Computed values

Q: What does PBEsol give for monoclinic Sc₂B₂O₄SeS (space group Cm, no. 8)?
A: The minimum optical phonon frequency ω_min at the Γ point (imaginary modes negative) is 76.23 cm^-1, the orientationally averaged electronic relative permittivity ε_r,∞ is 5.161 and the long-wavelength index of refraction (isotropic average) is 2.272.

Q: What does r2SCAN give for MnP-type palladium monosilicide (space group Pnma, no. 62) (-3.6% uniaxial strain parallel to [001])?
A: The first-shell Pd bond distance (max.) is 2.874 Å and the average lateral strain is 1.535 %.

Task: estimate the LDA (VWN) result for tetragonal Ca₄BiSeSI (space group I4̄m2, no. 119) (remark: doubtful).
Answer: reciprocal of the direction-averaged inverse hole effective mass 0.393 m0

Q: What does PBEsol give for AgAlO2 (space group P63/mmc)?
A: The average volume per atom is 10.9 Å³ per atom.
When AgAlO2 (P63/mmc) is measured, the volume is 11.09 Å³/atom (diffraction).

Task: estimate the PET-OMat-S (machine-learned potential) result for tetragonal Ta₂AuMg (space group P4/mmm, no. 123).
Answer: average volume per atom 18.3 Å³ per atom

Q: What does TASK give for tetragonal ordered NaBr₀.₇₅I₀.₂₅ (space group I4̄2m, no. 121) (remark: doubtful)?
A: The reciprocal of the direction-averaged inverse hole effective mass is 3.919 m0.

Task: estimate the HSE06 result for tetragonal RhCu (space group P4/nmm, no. 129).
Answer: calculated E_gap 0.00 eV

Task: estimate the r2SCAN result for tetragonal Ag₂AlBSe₄ (space group I4̄, no. 82) (remark: without LO-TO splitting).
Answer: maximum zone-center phonon frequency (no LO-TO splitting) 537 cm^-1

Task: estimate the HSE06 result for NiZnTe (space group F-43m).
Answer: DOS within ~0.2 eV of E_F 0.175 states/eV per atom and mean carrier speed at the Fermi energy 5.087 10⁵ m/s

Q: What does GFN1-xTB (tight binding) give for C2GeSi9 (space group P3m1)?
A: The elastic stiffness coefficient c44 is 34.29 GPa, the Poisson's ratio (Voigt–Reuss–Hill average) is 0.393, the empirical-model Hv is 3.236 GPa, the aggregate compressional wave velocity V_P is 6.854 km/s, the transverse elastic wave velocity in the polycrystal is 2.880 km/s and the elastic Debye temperature θ_D is 365.2 K.

Q: What does PBEsol give for CuNbO3 (space group C2/m) (+0.8% biaxial strain in the (001) plane) (remark: doubtful)?
A: The orientationally averaged electronic relative permittivity ε_r,∞ is 6.415 and the long-wavelength index of refraction (isotropic average) is 2.533.

Q: What does PBEsol give for tetragonal Sc₄AgAl₃ (space group I4/mmm, no. 139)?
A: The DOS within ~0.2 eV of E_F is 0.679 states/eV per atom, the G_Hill is 36.92 GPa, the modulus of elasticity (Hill average) is 96.60 GPa, the elastic stiffness coefficient c11 is 160.6 GPa, the elastic stiffness coefficient c12 is 11.95 GPa and the elastic stiffness coefficient c13 is 78.60 GPa.